DFT results

| compound | space group | case | lab value | theory | result |
|---|---|---|---|---|---|
| C11H20N2O3 | P1, no. 1 | - | a = 6.006, b = 6.878, c = 7.972 Å (single crystal, 298 K, single-crystal X-ray diffraction, on the paper's own axes) | r²SCAN+D3(BJ) | lattice constant a 5.897 Å; unit-cell parameter b 6.874 Å; cell length c 7.688 Å; ρ_calc 1.295 g/cm³; avg. NN distance rNN 1.127 Å; smallest first-neighbour distance of hydrogen 1.059 Å |
| SrVCoP2 | I-4m2, no. 119 | - | - | PBEsol | lattice constant a 3.799 Å; cell length c 11.79 Å; ρ_calc 5.065 g/cm³; avg. NN distance rNN 2.458 Å |
| C4H16Cl6N2Pt | Immm, no. 71 | - | - | HSE06+D3 | lattice constant a 7.051 Å; unit-cell parameter b 9.952 Å; cell length c 11.12 Å; ρ_calc 2.128 g/cm³; avg. NN distance rNN 1.372 Å; smallest first-neighbour distance of carbon 1.086 Å |
| BaPbNCl | Pmm2, no. 25 | at 6 GPa | - | r²SCAN | lattice constant a 3.641 Å; unit-cell parameter b 5.497 Å; cell length c 4.803 Å; ρ_calc 6.805 g/cm³; avg. NN distance rNN 2.544 Å; smallest first-neighbour distance of lead 2.285 Å |
| Mn8Co10NiPd | I4/mmm, no. 139 | +2.4% equibiaxial strain in (001) | - | PBEsol | lattice constant a 4.047 Å; cell length c 27.77 Å; ρ_calc 8.717 g/cm³; avg. NN distance rNN 2.433 Å; smallest first-neighbour distance of nickel 2.533 Å; longest Ni–neighbour distance in the first coordination sphere 2.862 Å |
| Fe2Ni3Cu | P4/mmm, no. 123 | +1.5% equibiaxial strain in (110) | - | PBEsol | lattice constant a 2.475 Å; cell length c 10.66 Å; ρ_calc 8.936 g/cm³; avg. NN distance rNN 2.458 Å; smallest first-neighbour distance of nickel 2.450 Å; longest Ni–neighbour distance in the first coordination sphere 2.539 Å |
| Au2In2Sb | P-3m1, no. 164 | - | - | r²SCAN | lattice constant a 4.455 Å; cell length c 7.015 Å; ρ_calc 10.26 g/cm³; avg. NN distance rNN 2.813 Å; smallest first-neighbour distance of gold 2.772 Å; longest Au–neighbour distance in the first coordination sphere 2.992 Å |
| V6Ru7 | R-3m, no. 166 | - | - | r²SCAN | lattice constant a 4.763 Å; cell length c 26.64 Å; ρ_calc 9.647 g/cm³; avg. NN distance rNN 2.492 Å; smallest first-neighbour distance of ruthenium 2.378 Å; longest Ru–neighbour distance in the first coordination sphere 2.999 Å |